Simulation summary

NiHfSi4 in R-3m by r2SCAN meta-GGA => volume 15.4 Å³/atom
As3PS6 in Pm by r2SCAN+D3(BJ) => volume 21.9 Å³/atom
ZnBaGe in Cmcm by HSE06 hybrid DFT => volume 28.0 Å³/atom; vs experiment: ZnBaGe (P63/mmc): volume 27.68 Å³/atom (diffraction)
Al3PdTaTi in Amm2 by DFT-LDA => volume 15.0 Å³/atom